DFT results

Within GGA-PBEsol, rhombohedral ZnTiO₃ (zinc metatitanate) in R3̄ (in the unit cell of CdTiO₃) (remark: without LO-TO splitting) is found to have an ω_max(Γ) of 625 1/cm.
cubic perovskite strontium titanate (+2% strain applied along the [110] axis) was studied in GGA-PBEsol (remark: without LO-TO splitting), where its ω_max(Γ) equals 534 1/cm. Measurements on unstrained SrTiO3 (cubic perovskite, Pm-3m) find a highest zone-centre phonon of 546 cm⁻¹ (earlier experimental reports).
Within PBE+D3(BJ), rhombohedral ZnGeN₂ (zinc germanium nitride) in R3m (remark: without LO-TO splitting) is found to have an ω_max(Γ) of 742 1/cm. In the lab, ZnGeN2 (Pna21) shows a highest zone-centre phonon of 785.9 cm⁻¹ (single crystal, polarized micro-Raman).
cubic LiReO₄ (lithium perrhenate) in Fd3̄m was studied in r²SCAN (remark: without LO-TO splitting), where its ω_max(Γ) equals 1019 1/cm.
Within GGA-PBEsol, rhombohedral Lu1 O6 Pb2 Ta1 in R3 (remark: without LO-TO splitting) is found to have an ω_max(Γ) of 740 1/cm.
Within BLYP, K2VCS in P-6m2 (remark: without LO-TO splitting) is found to have an ω_max(Γ) of 478 1/cm.
Within r2SCAN+D3(BJ), trigonal tellurium (pressure: 1.5 GPa) (remark: without LO-TO splitting) is found to have an ω_max(Γ) of 135 1/cm. When Te (P3121) at ambient pressure is measured, the highest zone-centre phonon is 141.2 cm⁻¹ (powder, Raman).
Within GGA-PBE, LiPdGa2 in Fm-3m (+2.4% biaxial strain in the (001) plane) (remark: without LO-TO splitting) is found to have an ω_max(Γ) of 340 1/cm.
trigonal Ba1 Mg2 P2 in P3̄m1 (in the unit cell of BaCd₂P₂) was studied in GGA-PBEsol (remark: without LO-TO splitting), where its ω_max(Γ) equals 302 1/cm.
Within PET-OMAD-S+D3(BJ) (machine-learned potential), tetragonal Ca1 Cd1 F4 in P4/mmm (+0.8% (100) biaxial strain) (remark: without LO-TO splitting) is found to have an ω_max(Γ) of 387 1/cm.
Within GGA-PBE, rhombohedral Al1 Ga2 O6 Sc1 in R3 (remark: without LO-TO splitting) is found to have an ω_max(Γ) of 656 1/cm.
Within PET-OMAD-S (machine-learned potential), Hg2PbS2Se in I-4m2 (remark: without LO-TO splitting) is found to have an ω_max(Γ) of 231 1/cm.